Simulation summary

* MoReS4 (space group Pm, monoclinic), 2D slab, 2-layer: rev-vdW-DF2 (remark: doubtful: the result may have an error that comes from the set-up or the analysis) E_vac − EF 4.69 eV
* HfMnGe(10-10) (space group P-62m, hexagonal), thickness t = 11.3 Å: r2SCAN (remark: doubtful: it includes the strain energy of another functional's geometry) surface energy σ 2.40 J m-2
* ilmenite-type CoTiO3, hafnium at the titanium position (Hf_{Ti}), site fraction 1/8: HSE06 computed energy of the lowest unoccupied state relative to the highest occupied state 3.400 eV, net magnetic moment of the simulation cell (spin only) 24 μB, max. atomic spin moment ms 2.605 μB
* FeNbO4 (space group Cmmm, orthorhombic): MACE-MPA-0 (machine-learned potential) (remark: not the ground state; without LO-TO splitting) highest phonon wavenumber at q = 0 (without LO–TO splitting) 741 cm^-1 [experiment: FeNbO4 (monoclinic, P2/c): highest zone-centre phonon 818 cm⁻¹ (Ag, highest Raman-active mode, Raman spectroscopy)]
* RePtS2Te2(110) (space group Imm2, orthorhombic), thickness t = 5.1 Å: PET-MAD-S 1.6 (machine-learned potential) surface energy σ 0.44 J m-2
* InAl3O6 (space group R3), neutral In vacancy, 40-atom cell: PBEsol net magnetic moment of the simulation cell (spin only) 3 μB, max. atomic spin moment ms 0.413 μB
* MgAlB4 (space group Immm), Cd substituting for Al, 1 in 4: MACE-MPA-0 (machine-learned potential) substitution energy E_sub 2.46 eV
* Na3In2CoO6(010) (space group C2/m, monoclinic), thickness t = 9.4 Å: PBEsol EA 3.21 eV
* Cd3HgZnSe5 (space group Cm, monoclinic): r2SCAN effective mass of electrons 0.07 m_0
* InAlSe2 (space group Cm), neutral Se vacancy (site 1 of 6), 36-atom cell, from the pure elements: PBE+D3(BJ) ΔEf 3.25 eV
* WMo7N8 (space group P-6m2, hexagonal): SevenNet-l3i5 (machine-learned potential) formation energy from the elements -0.39 eV/atom
* Rb2SbCl6 (space group Fm-3m, cubic), bromine at the chlorine position (Br_{Cl}), site fraction 1/24: PBEsol (remark: doubtful) density of states within about 0.4 eV of the Fermi energy 0.243 states/eV per atom
* WMo2Se6 (space group Cm), sheet, 2 layers: PBE+D3(BJ) (remark: doubtful) ionization potential (IP) 5.02 eV
* NbN(110) (space group I41md, tetragonal), thickness t = 6.2 Å: PBE average nearest-neighbor distance ⟨dNN⟩ 2.135 angstrom, film thickness measured between the outermost atomic centers 5.004 angstrom, minimum interatomic distance 2.111 angstrom
* trigonal Te: PBEsol+SOC cell volume per atom 32.2 Å³/atom [experiment: volume 33.77 Å³/atom (diffraction)]
* CsKB6H6 (space group F-43m, cubic): PBE+D3(BJ) ε∞ (isotropic average) 2.850, static refractive index n(0) averaged over directions 1.688, birefringence (ne − no) 0.000
* Ti3CN2 (space group P-3m1, trigonal), oxygen at the nitrogen position (O_{N}), site fraction 1/8: PBEsol (remark: doubtful: it includes the strain energy of another functional's geometry) substitution energy E_sub -1.38 eV
* HfSnS4(110) (space group Imma, orthorhombic), thickness t = 10.3 Å: HSE06@PBE computed band gap Eg 1.98 eV
* Ag2CdO4 (space group I41/amd), neutral H interstitial, 28-atom cell, from the pure elements: PET-OMat-S (machine-learned potential) ΔEf -1.28 eV
* AgCuS (space group Pnma, orthorhombic): PBEsol computed maximum bandgap in the neighbourhood of the Fermi energy 0.506 eV, computed energy of the lowest unoccupied state relative to the highest occupied state 0.506 eV [experiment: AgCuS (room-temperature orthorhombic (beta), Cmc21): band gap 0.9 eV (optical diffuse reflectance)]
* LiAlO2 (space group P41212), (001) surface, 7.8 Å film: HSE06 computed band gap Eg 5.40 eV
* PbCdSSe (space group R3m, rhombohedral): LDA (remark: doubtful: it includes the strain energy of another functional's geometry) formation energy from the elements -0.47 eV/atom
* B2 GdZn: PBE density of states within about 0.2 eV of the Fermi energy 0.994 states/eV per atom, ⟨vF⟩ 3.271 10⁵ m/s, spin polarisation in the vicinity of the Fermi level 9.91 %, max. atomic spin moment ms 6.943 μB
* WTiTe2Se2, sheet: MACE-MPA-0 (machine-learned potential) formation energy from the elements -0.58 eV/atom
* B2 NiAl (space group Pm-3m, cubic): PBE density of states within about 0.2 eV of the Fermi energy 0.423 states/eV per atom
* TaMoN2(10-10) (space group P-3m1, trigonal), thickness t = 5.0 Å: PBE surface energy σ 1.83 J m-2
* matlockite-type PbFBr(100), thickness t = 4.1 Å: HSE06@PBE computed band gap Eg 4.45 eV
* Hf5ZrN6 (space group C2/m, monoclinic): MACE-MPA-0 (machine-learned potential) formation energy from the elements -1.81 eV/atom
* Bi2Sb2Se3TeS2 (space group Pm): PBE (remark: doubtful: it includes the strain energy of another functional's geometry) enthalpy of mixing ΔH_mix from the R3m end members Bi2Sb2Se3Te3 and Bi2Sb2Se3S3 3.688 meV per atom
* ScGa2Al3N6 (space group C2/m): PBE unit-cell parameter a 5.152 angstrom, lattice parameter b 8.943 angstrom, cell parameter along the c axis 5.184 angstrom, crystal density 5.141 g/cm^3, average nearest-neighbor distance ⟨dNN⟩ 2.052 angstrom, β (conventional cell) 109.1 deg
* ZrTiSnSe6 (space group Cm), sheet, 1 layer: PBE+D3(BJ) average nearest-neighbor distance ⟨dNN⟩ 2.606 angstrom, vertical height h between the lowest and highest atoms 3.377 angstrom, unit-cell parameter a 3.709 angstrom, lattice parameter b 19.42 angstrom
* AgW (space group Pm-3m, cubic): revPBE cell volume per atom 16.8 Å³/atom